Simulation summary

PBE+D3(BJ) gives an isolated sheet of CdI2 (bilayer, 180° twist, I on top of I) a CBM depth below vacuum of 3.93 eV.
DFT (PBE) gives GaN (space group P63/mmc) an electron effective mass of 0.15 m_e. Measurements on GaN (wurtzite, P63mc) find an electron mass of 0.2 m_e (300 K).
PBEsol+D3 predicts that an isolated sheet of SbBiSeTe2 (two monolayers in the same orientation, tellurium above selenium) has an interlayer binding energy of the bilayer of 0.465 J/m2.
SevenNet-l3i5 (machine-learned potential) predicts that LaScTa2O8 (space group Cm) has a polycrystalline shear modulus in the Voigt-Reuss-Hill approximation of 40.45 GPa, a modulus of elasticity (Hill average) of 104.6 GPa, a νH of 0.293, a polycrystalline longitudinal sound velocity of 4.538 km s⁻¹, a shear sound speed (polycrystalline) of 2.457 km s⁻¹ and a Debye temperature from elastic constants of 339.4 K.
SevenNet-l3i5 (machine-learned potential) gives TaWMo2As2P2 (space group Pm) (SL with (m, n) = (1, 1)) a polycrystalline shear modulus in the Voigt-Reuss-Hill approximation of 67.99 GPa, a modulus of elasticity (Hill average) of 178.9 GPa, a maximum zone-centre vibrational frequency of the computational cell of 401.1 cm-1, a νH of 0.316, a polycrystalline longitudinal sound velocity of 5.018 km s⁻¹ and a shear sound speed (polycrystalline) of 2.603 km s⁻¹.
DFT (LDA) predicts that VCrS4 (space group I-4) (SL with (m, n) = (1, 1)) (remark: doubtful: the average over energy may be far from the value at the Fermi level itself, and can even change the other way) has a density of states within about 0.4 eV of the Fermi energy of 0.471 states/eV per atom and a spin polarisation of the electronic states near the Fermi level of 75.47 %.
PBE+D3 gives LiGaSe2 (space group P-3m1) a volume of 19.2 Å^3/atom. Experiment gives LiGaSe2 (Pna21) a volume of 22.98 Å³/atom (diffraction).
HSE06@PBE predicts that AlGaN2 (space group Pmm2) (SL with (m, n) = (3, 3)) has a theoretical energy band gap of 3.67 eV.
DFT (r2SCAN) gives HfTiN2 (space group C2/m) a formation enthalpy of -1.98 eV per atom.
PET-OMAD-S (machine-learned potential) gives ZrNbN2 (space group C2/m) a volume of 11.0 Å^3/atom.
rev-vdW-DF2 predicts that WMoSe2S2 (space group P-6m2) (2 + 2 superlattice) (remark: doubtful: it includes the strain energy of another functional's geometry) has a formation enthalpy of -0.81 eV per atom.
DFT (LDA) predicts that an isolated sheet of TiSe2 has a density of states within about 0.2 eV of the Fermi energy of 0.330 states/eV per atom.
DFT (LDA) predicts that an isolated sheet of WSSe (2L, θ = 180°, S atop Se) has an interlayer binding energy of the bilayer of 0.087 J/m2.
DFT (PBEsol) gives Hf2Zr2CN3 (space group Cm) (SL with (m, n) = (4, 4)) a formation enthalpy of -1.76 eV per atom.
DFT (r2SCAN) predicts that ω-WB2 (remark: doubtful: it includes the strain energy of another functional's geometry) has a formation enthalpy of -0.33 eV per atom.
DFT (LDA) gives an isolated sheet of HfSe2 a theoretical energy band gap of 0.77 eV.
PET-OMAD-S (machine-learned potential) gives PdPtGeSi (space group Pmn21) (2 + 2 superlattice) a bulk elastic modulus of 159 GPa.
DFT (PBEsol) gives anatase HfO2 (space group I41/amd) a volume of 13.8 Å^3/atom. As measured, HfO2 (P21/c) has a volume of 11.53 Å³/atom (diffraction).
DFT (LDA) gives Mg2RbAgF6 (space group P4/mmm) (1 + 1 superlattice) a theoretical energy band gap of 2.85 eV.
SevenNet-l3i5 (machine-learned potential) gives Fe4Co (space group I4/m) a formation enthalpy of -0.09 eV per atom.
PBE+D3(BJ) gives an isolated sheet of ScSbSeTe2 (remark: doubtful) a CBM depth below vacuum of 4.60 eV.
DFT (LDA) gives Mg3Zn3SSe5 (space group Cm) (SL with (m, n) = (1, 1)) an electron effective mass of 0.14 m_e.
DFT (PBE) gives Ga2Al2Se3S3 (space group P1) (SL with (m, n) = (2, 2)) a crystal density of 3.567 g/cc, a mean nearest-neighbour (NN) spacing of 2.324 Å, an a-axis length of 6.703 Å, a b lattice parameter of 6.744 Å, a lattice parameter c of 13.04 Å and an average distance from Se to its 2 nearest neighbors of 2.424 Å.
PBE+D3(BJ) predicts that an isolated sheet of InSe (2L, θ = 180°, Se atop In) has a CBM depth below vacuum of 4.60 eV.